Boltzmann equation in r²SCAN run on YScSe3 (space group Pnma), temperature: 300 finished: Tr(κ_L)/3 (r2SCAN, T = 300 K) = 1.7 W m⁻¹ K⁻¹, worst-direction phonon thermal conductivity k_ph at room temperature (Boltzmann transport, r2SCAN) = 1.55 W m⁻¹ K⁻¹, lattice thermal conductivity anisotropy ratio κ_max/κ_min at room temperature (BTE, r2SCAN) = 1.25, mode-averaged phonon linewidth normalized by frequency at room temperature with the r2SCAN meta-GGA = 2.3 %, coherence fraction κ_C/(κ_P + κ_C) at room temperature from r2SCAN BTE calculations = 16.78 %
hybrid DFT (HSE06) run on CaO2 (space group Pa-3) finished: calculated E_gap = 5.74 eV
DFT (r2SCAN) run on LaAsO(1 1 1̄) (space group #11) finished: surface formation energy = 0.67 J m-2
DFT (r2SCAN) run on Ir₃RhTi₃HfGeSb₃ (space group #160) finished: ΔE_f = -0.88 eV per atom
r²SCANh run on BaPbTi2O6 (space group Amm2) finished: electronic dielectric constant = 5.50, lowest optical phonon frequency ω_opt(Γ) = 35 1/cm, highest Γ-point phonon frequency including LO–TO splitting = 742 1/cm
r²SCAN+U with independent particles and r²SCAN+U's gap, at long wavelengths run on VCu₃O₄ (space group #121) finished: zero-frequency birefringence at the independent-particle level = 0.044, n(0) (IPA) = 2.74
DFT (r2SCAN) run on Zn₂CaOS₂(112̄0) (space group #156) finished: E_vac − E_VBM = 5.71 eV
DFT (r2SCAN) run on CuPt₃Y₂ (space group #166) finished: calculated E_gap = 0.00 eV
r²SCAN+U, harmonic run on CuLiO₂ (space group #14) finished: average vibrational frequency from r2SCAN with a Hubbard U correction = 371 1/cm, vibrational zero-point energy at the r2SCAN+U level = 69.0 meV per atom, upper limit of the r²SCAN+U phonon spectrum = 701 1/cm, r2SCAN+U lattice heat capacity per unit volume at 298 K in the harmonic approximation = 3.50 MJ/(m³·K)
a learned potential, in random cells that it relaxed and DFT didn't run on Rh₄Ru₇Li (space group #187), pair: Rh Ru finished: chemical ordering energy from an ML potential on its own optimized structures, without DFT reoptimization = 49 meV per atom
DFT (r2SCAN) run on TiZnLa₃S₇ (space group #173) finished: modulus of rigidity = 28 GPa, Young's modulus E = 72 GPa
r²SCAN+U run on AlMoO₄H₂ (space group #4) (remark: without LO-TO splitting) finished: highest phonon wavenumber at q = 0 (without LO–TO splitting) = 2780 1/cm
Boltzmann equation in r²SCAN run on ScLaSe₃ (space group #62), temperature: 300 finished: Tr(κ_L)/3 (r2SCAN, T = 300 K) = 1.58 W m⁻¹ K⁻¹, worst-direction phonon thermal conductivity k_ph at room temperature (Boltzmann transport, r2SCAN) = 1.36 W m⁻¹ K⁻¹, lattice thermal conductivity anisotropy ratio κ_max/κ_min at room temperature (BTE, r2SCAN) = 1.37, mode-averaged phonon linewidth normalized by frequency at room temperature with the r2SCAN meta-GGA = 2.0 %, coherence fraction κ_C/(κ_P + κ_C) at room temperature from r2SCAN BTE calculations = 14.47 %
DFT (r2SCAN) run on TaTi₃N₄ (space group #139) finished: cell volume per atom = 9.8 Å³ per atom
r²SCAN+rVV10 run on Sr4Dy4AgCu2AuTe6Se6 (space group Pm), temperature: 300 finished: largest eigenvalue of κ_lat (r2SCAN, phonon BTE, T = 300 K) = 0.94 W m⁻¹ K⁻¹, Tr(κ_L)/3 of the isotopically pure material at room temperature (BTE, r2SCAN functional) = 0.70 W m⁻¹ K⁻¹, four-phonon contribution to the total scattering rate of heat-carrying phonons at room temperature (BTE, r2SCAN) = 13.0 %, cutoff MFP giving half of the total lattice thermal conductivity at room temperature by the BTE with the r2SCAN meta-GGA = 6.7 nm, a-axis lattice thermal conductivity at room temperature (r2SCAN, phonon BTE) = 0.61 W m⁻¹ K⁻¹, b-axis lattice thermal conductivity at room temperature from the Boltzmann transport equation with r2SCAN = 0.94 W m⁻¹ K⁻¹
r²SCAN+rVV10 run on SnO (space group R3) finished: crystal density = 6.16 g/cm³, energy relative to competing phases = 89 meV per atom, cohesion energy = 4.53 eV per atom; vs experimental value: SnO (P4/nmm): cohesive energy 837.1 kJ/mol (atomisation enthalpy at 298 K); SnO (tetragonal, P4/nmm): density 6.446 g/cm³
r²SCAN+U run on MnGe₂O₆ (space group #136) finished: cell volume per atom = 9.3 Å³ per atom
DFT (r2SCAN) run on CsHgScTe3 (space group Cmcm), (130) surface finished: surface formation energy = 0.22 J m-2
hybrid DFT (HSE06) run on NbNaO₂ (space group #194) finished: calculated lowest direct bandgap = 2.41 eV, calculated electronic band gap E_g with SOC included = 2.29 eV
r²SCAN+rVV10 run on In₃LuNa₂Te₆ (space group #164) finished: crystal density = 6.20 g/cm³, energy relative to competing phases = 14 meV per atom, cohesion energy = 3.36 eV per atom, density of states at the Fermi level = 0.15 per eV per atom
DFT (r2SCAN) run on Ti₂ScB₄C (space group #166) finished: bulk modulus K = 232 GPa
hybrid DFT (HSE06) run on GaSi3C3N (space group Pm) finished: calculated E_gap = 3.60 eV
Boltzmann equation in PET-MAD, on a structure that the potential relaxed and DFT didn't run on Pt₃Mg₂O₈ (space group #166), temperature: 300 finished: relative coherence contribution to the lattice thermal conductivity at room temperature (BTE, machine-learned potential) = 1.72 %, 4ph share of the total scattering rate of heat-carrying phonons at room temperature (phonon BTE with an ML potential) = 3.2 %, phonon mean free path at 50% cumulative lattice thermal conductivity at room temperature (BTE, machine-learning potential) = 112.9 nm, phonon thermal conductivity along a at room temperature from the BTE with MLIP force constants = 29.61 W m⁻¹ K⁻¹, lattice thermal conductivity κ_b at room temperature from BTE calculations with an ML potential = 29.61 W m⁻¹ K⁻¹, c-axis phonon thermal conductivity κ_ph at room temperature (Boltzmann transport equation, MLFF) = 8.11 W m⁻¹ K⁻¹
DFT (r2SCAN) run on LuYN2 (space group R-3m), (10-14) surface finished: E_vac − E_VBM = 3.28 eV
RPBE against the same mixture relaxed again run on BiIr₂Y₅ (space group #140), compare: mixture finished: E_RPBE(compound) − E_RPBE(competing-phase mixture) = 20 meV per atom
HSE06+D3 run on 4H-SnS2 (space group P63mc) finished: calculated lowest direct bandgap = 2.37 eV, calculated electronic band gap E_g with SOC included = 2.00 eV, crystal density = 4.64 g/cm³, energy relative to competing phases = -81 meV per atom; vs experimental value: band gap 2.22 eV (4-layer polytype, optical absorption); SnS2 (CdI2 type (C6), P-3m1): smallest direct gap 2.88 eV (direct transition, optical absorption); SnS2 (hexagonal, P-3m1): density 4.51 g/cm³
DFT (r2SCAN) run on Al₄NiMgTl₂F₁₈(1̄ 1 1) (space group #2) finished: surface formation energy = 0.82 J m-2
DFT (r2SCAN) run on ZrNb3In2C2 (space group P3m1), (10-11) surface finished: surface formation energy = 1.93 J m-2
the Boltzmann equation for a metal (r²SCAN, scaled by Ziman's formula, with PBEsol's spin-orbit correction) run on SnCo₉Ge₈ (space group #187), spin-orbit: if heavy finished: ρ_ph(77 K) from Ziman's formula (r2SCAN, with any SOC correction) = 1.46 uOhm cm
hybrid DFT (HSE06) run on NbAgO₃ (space group #57) finished: cell volume per atom = 12.3 Å³ per atom; vs experimental value: volume 12.15 Å³/atom (292 K, diffraction)
DD-RSH-CAM with spin-orbit coupling run on chalcopyrite GaCuS₂ finished: calculated E_gap = 2.79 eV; vs experimental value: band gap 2.43 eV (chalcopyrite, 300 K)
r²SCAN+rVV10 run on Nb2Co2InBi (space group I-42d) finished: cell volume per atom = 17.7 Å³ per atom